{"compound": "Cr3Te4", "space_group": "C2/m", "method": "r²SCAN", "maximum local magnetic moment [μB]": 3.57, "volume magnetization μ0M [T]": 0.66, "abs(P(EF)) [%]": 99, "energy gain of the FM state over the most stable alternative spin configuration [meV per magnetic atom]": 30, "experimental value": "ordered moment 2.68 μB (monoclinic, single crystal, for Cr, 3 K, field-dependent magnetization M(H)), saturation moment per atom 0.857 μB (approximate, printed per Cr atom)"}
{"compound": "tetragonal Li6ZnO4", "space_group": "P42/nmc", "method": "HSE06", "theoretical electronic band gap [eV]": 5.46}